TM gives Al8Cu2IrRu (P422, no. 89) a N(E) within ~0.4 eV of EF of 0.435 states/eV per atom.
BEEF-vdW predicts that RaAs2O6 (P-31m, no. 162) has an orientationally averaged effective hole mass (harmonic average) of 2.403 m_e.
N12-SX gives a (100)-cut slab of AgMgRbTe2 (about 9 Å thick, with selenium in place of the outermost tellurium) an ionization potential of 4.26 eV.
EV93 gives the (100) surface of Cd4SnSe5 (I4/mmm) (4.0 Å film) an electron affinity (EA) of 3.42 eV.
N12 gives the (010) surface of CaMg5Se6 (C2/m) (5.9 Å film) (remark: doubtful: it includes the strain energy of another functional's geometry) a surface energy σ of 0.93 J m-2.
HISS predicts that a (100)-cut slab of Al3Mn (about 9 Å thick, with indium in place of the outermost aluminum) has a N(E) within ~0.2 eV of EF of 0.329 states/eV per atom, an electron spin polarization in an energy window around EF of 21.10 % and a largest local spin magnetic moment μ_spin of 3.934 Bohr magnetons.
DFT (PBEsol) gives a neutral native indium interstitial (In_i) in InCr4GeC2 (P-6m2, no. 187) (32-atom cell, μi = μi(pure element)) an E_form of 7.15 eV.
r2SCAN meta-GGA gives ZnCdMgSe3(10-10) (P63mc, no. 186) (7.2 Å thick layer) a surface energy σ of 0.36 J m-2.
r2SCAN meta-GGA gives Hg substituting for Al (6-fold site) in Ca3Mg2Al7 (C2/m) (1 in 21) a substitution energy of -0.02 eV.
r2SCAN meta-GGA gives an antimony-on-tellurium substitution (Sb_Te) (site 1 of 2) in Hf2Se3Te (P3m1, no. 156) (1 out of 8) a N(E) within ~0.4 eV of EF of 0.144 states/eV per atom.
HSE03 gives HgMgSe2(010) (Cm, no. 8) (10.7 Å thick layer) an ionization potential of 6.21 eV.
r2SCAN meta-GGA predicts that a neutral oxygen vacancy (V_O) in calcite-type TiBO3 (periodic cell with 40 atoms) (remark: doubtful: the cells may be in different spin or electronic states, so their differences needn't come from the stated change) has a N(E) within ~0.4 eV of EF of 0.164 states/eV per atom.
HISS+SOC predicts that HfLa2CaO6(010) (P21/c, no. 14) (11.9 Å thick layer) has a calculated minimum direct energy gap of 5.264 eV.
SCAN+rVV10 predicts that a (10-10)-cut slab of AgHf6Sb2 (approximately 13 Å thick, indexed in the ordered unit cell, with Zr on the outermost Hf sites) has an electron work function of 4.04 eV.
HSE06 hybrid DFT predicts that PdPtZrMg(110) (F-43m, no. 216) (13.7 Å thick layer) (remark: doubtful: it includes the strain energy of another functional's geometry) has a surface energy σ of 1.41 J m-2.
r²SCAN+SOC predicts that W2ZrHfC4 (C2/m, no. 12) has a N(E) within ~0.4 eV of EF of 0.277 states/eV per atom.
DFT-LDA predicts that a (100)-cut slab of In3Au (about 10 Å thick, with silver in place of the outermost indium) (remark: doubtful: the cells may differ in a second way, such as a distortion that only some of them made, so their differences needn't come from the stated change) has an electron work function of 4.52 eV.
PET-MAD-S 1.6 (machine-learned potential) gives Ca4Ba3 (I4/mmm, no. 139) (remark: doubtful: it relaxed to a cell whose proportions differ from the given one's by over 8%) a VRH shear modulus G of 5.65 GPa, an aggregate Young's modulus Y (VRH) of 14.61 GPa, an elastic constant C11 of 14.37 GPa, an elastic constant C12 of 11.62 GPa, an elastic constant C13 of 10.82 GPa and an elastic constant C33 of 11.88 GPa.
r²SCAN+SOC predicts that a neutral gallium antisite on the platinum site (Ga_Pt) (site 2 of 3) in Ga3Pt4ScLa2 (P-4m2, no. 115) (periodic cell with 30 atoms) has a N(E) within ~0.4 eV of EF of 0.616 states/eV per atom.
DFT (PBEsol) gives an arsenic-on-selenium substitution (As_Se) (next to 1 Cu and 3 Mn) in MnCuNaSe2 (Cm, no. 8) (1 out of 12) (remark: doubtful: it relaxed to a cell whose proportions differ from the given one's by over 8%) a net spin magnetization integrated over the cell of 0.607 Bohr magnetons and a largest local spin magnetic moment μ_spin of 3.876 Bohr magnetons.
r²SCAN+SOC predicts that Ba3Ta4O12 (Im-3m) has a N(E) within ~0.4 eV of EF of 0.169 states/eV per atom.
r2SCAN meta-GGA gives a phosphorus-on-carbon substitution (P_C) (next to 1 Si) in SnSi4C3Ge2 (P3m1, no. 156) (1 out of 9) a substitution energy of 0.78 eV.
r²SCAN+SOC gives a tungsten-on-niobium substitution (W_Nb) in NbTiGe (I4/mmm, no. 139) (1 out of 10) a N(E) within ~0.4 eV of EF of 0.533 states/eV per atom.
HSE06 hybrid DFT predicts that a neutral Sn vacancy in NiSnTe4 (P2/m) (24-atom cell, from the pure elements) (remark: doubtful: it includes the strain energy of another functional's geometry) has an E_form of 0.78 eV.
SCAN+rVV10 gives a neutral Sr vacancy in SrLa2HfO6 (R3) (40-atom cell, from the pure elements) (remark: doubtful: it includes the strain energy of another functional's geometry) an E_form of 9.11 eV.
r²SCAN+rVV10 predicts that a 2D sheet of WAg2Se4 (I-42m, no. 121) (2 ML) has an ionization potential of 5.37 eV.
HSE06 hybrid DFT predicts that Bi4Ca4O8IBr3 (Cm, no. 8) has an avg. distance from Br to its 22 NNs of 3.788 Å.
DFT (PBEsol) gives a fluorine-on-oxygen substitution (F_O) in In2BaO4 (I41/amd, no. 141) (1 out of 16) a substitution energy of -0.52 eV.
DFT (PBEsol) gives NiSi(100) (Pmmn, no. 59) (4.4 Å thick layer) a surface energy σ of 1.77 J m-2.
In the lab, CoS2 (Pa-3) shows an ordered moment of 0.9 μB (pyrite, for Co, 2 K). DFT-LDA predicts that pyrite CoS2 has a N(E) within ~0.4 eV of EF of 0.661 states/eV per atom, an electron spin polarization in an energy window around EF of 12.33 % and a largest local spin magnetic moment μ_spin of 0.798 Bohr magnetons.
HSE06 hybrid DFT predicts that a neutral Zr vacancy in Y2ZrN3 (I4/mmm) (30-atom cell, from the pure elements) (remark: doubtful: it includes the strain energy of another functional's geometry) has an E_form of 3.60 eV.
PET-MAD-S 1.6+D3(BJ) (machine-learned potential) gives AlInBaTe4 (P4/nbm, no. 125) a VRH shear modulus G of 13.46 GPa, an aggregate Young's modulus Y (VRH) of 33.95 GPa, an elastic constant C11 of 38.13 GPa, an elastic constant C12 of 15.35 GPa, an elastic constant C13 of 13.79 GPa and an elastic constant C33 of 52.96 GPa.